First-principles data

Crystal, Space group, Case, Functional, Remark, Result, measured
HgSbSeS₂, -, "free-standing 2D crystal, strained +1.6% along both in-plane axes", GGA-PBEsol, -, E_strained − E_unstrained 1.872 meV per atom; mean in-plane stress (σ_xx + σ_yy)/2 (negative in compression) 0.519 N/m, -
germanium phosphide (GeP), -, "free-standing 2D crystal, strained +2.25% along both in-plane axes", HSE, -, calculated direct band gap 2.469 eV, -
Zn₃Mg₂O₅, R3m, -2% uniaxial strain parallel to [0001], vdW-DF-cx, -, hole conductivity effective mass (directional harmonic mean) 0.802 m_e, -
Ga₂PF, R3m, -, rev-vdW-DF2, -, volume per atom 18 A^3/atom, -
Al₃PAsSb, P3m1, -, PET-OMat-S (machine-learned potential), -, elastic stiffness coefficient c44 31.65 GPa; Voigt-Reuss-Hill Poisson ratio ν_VRH 0.260; H_V (empirical estimate) 5.422 GPa; longitudinal wave speed c_L in a polycrystal 5.654 km/s; S-wave velocity of the polycrystalline material 3.220 km/s; Debye temperature from elastic wave velocities 366.1 K, -
PdIrFe₂, P4/mmm, (001) plane strained biaxially by -0.8%, GGA-PBE, -, total magnetic moment per atom 0.0 μ_B/atom, -
Ag2GaSn, P-6m2, -, PET-MAD-S 1.6 (machine-learned potential), -, volume per atom 20 A^3/atom, -
Ti₂CS₂, I4/mmm, -, LDA, doubtful, average DOS within approximately ±0.2 eV of the Fermi level 0.282 states/eV per atom, -
α-quartz silica, -, -, BKS (force field), -, volume per atom 13 A^3/atom, volume 12.56 Å³/atom (diffraction)
AlGa₃O₆, R3, +2.4% uniaxial strain parallel to [1-100], MACE-MPA-0+D3(BJ) (machine-learned potential), -, volume per atom 10 A^3/atom, -
Ga₇Mn₅Pr, Cm, -, GGA-PBE, -, ΔE_f -0.2 eV per atom, -
Ni₃Co₃Fe₂, P-4m2, -, PET-OMat-S (machine-learned potential), -, G_Hill 87.04 GPa; E_VRH 224.1 GPa; elastic stiffness coefficient c11 235.8 GPa; elastic stiffness coefficient c12 135.9 GPa; elastic stiffness coefficient c13 149.8 GPa; elastic stiffness coefficient c33 238.7 GPa, -